DFT results

1. beta-TaNO (space group P21/c): HSE06 computed smallest direct gap 3.392 eV [experimental value: smallest direct gap 2.67 eV (powder, optical)]
2. LiS (space group P63/mmc): PBEsol+D3(BJ) elastic constant C33 125.5 GPa, elastic constant C44 19.97 GPa, Poisson's ratio (Hill average) 0.270, longitudinal speed of sound in a polycrystal 6.067 km/s, transverse speed of sound in a polycrystal 3.407 km/s, elastic Debye temperature 456.2 K